{"compound": "AuBr", "system": "ultrathin sheet, +2% equibiaxial in-plane strain", "method": "DFT (r2SCAN)", "remark": "without LO-TO splitting", "maximum zone-center phonon frequency (no LO-TO splitting) [1/cm]": 240}
{"compound": "GaSbSeTe2", "space_group": "Imm2", "method": "MACE-MPA-0 (machine-learned potential)", "remark": "without LO-TO splitting", "maximum zone-center phonon frequency (no LO-TO splitting) [1/cm]": 138}
{"compound": "CoFe2Ni", "space_group": "Pmm2, no. 25", "method": "MACE-MPA-0 (machine-learned potential)", "remark": "without LO-TO splitting", "maximum zone-center phonon frequency (no LO-TO splitting) [1/cm]": 234}
{"compound": "Al2GaInSe6", "space_group": "R3, no. 146", "method": "MACE-MPA-0 (machine-learned potential)", "remark": "without LO-TO splitting", "maximum zone-center phonon frequency (no LO-TO splitting) [1/cm]": 255}
{"compound": "MgS8Ti4Zn", "space_group": "F-43m, no. 216", "method": "MACE-MPA-0 (machine-learned potential)", "remark": "without LO-TO splitting", "maximum zone-center phonon frequency (no LO-TO splitting) [1/cm]": 374}
{"compound": "CGe2SnV2", "space_group": "I-4m2, no. 119", "method": "PET-OMAD-S (machine-learned potential)", "remark": "doubtful: it relaxed to a cell whose proportions differ from the given one's by over 8%; without LO-TO splitting", "maximum zone-center phonon frequency (no LO-TO splitting) [1/cm]": 737}
{"compound": "Au2Br3K", "space_group": "Cmcm, no. 63", "method": "PET-OMAD-S (machine-learned potential)", "remark": "without LO-TO splitting", "maximum zone-center phonon frequency (no LO-TO splitting) [1/cm]": 242}
{"compound": "Na2O2Pt", "space_group": "Immm, no. 71", "method": "DFT (r2SCAN)", "remark": "without LO-TO splitting", "maximum zone-center phonon frequency (no LO-TO splitting) [1/cm]": 558}
{"compound": "1T-Se2Sn", "space_group": "P-3m1, no. 164", "system": "(0001) plane strained biaxially by +2%", "method": "MACE-MPA-0+D3(BJ) (machine-learned potential)", "remark": "without LO-TO splitting", "maximum zone-center phonon frequency (no LO-TO splitting) [1/cm]": 204}
{"compound": "B1 NZr", "method": "PET-OMAD-S (machine-learned potential)", "remark": "without LO-TO splitting", "maximum zone-center phonon frequency (no LO-TO splitting) [1/cm]": 504}
{"compound": "F2N2PbSi", "space_group": "Cmmm, no. 65", "method": "DFT-LDA", "remark": "doubtful; without LO-TO splitting", "maximum zone-center phonon frequency (no LO-TO splitting) [1/cm]": 720}
{"compound": "CuAu-ordered GaInP2", "space_group": "P-4m2", "method": "DFT (PBEsol)", "remark": "without LO-TO splitting", "maximum zone-center phonon frequency (no LO-TO splitting) [1/cm]": 337, "measured": "GaInP2 (alloy, F-43m): highest zone-centre phonon = 372 cm⁻¹ (infrared transmission)"}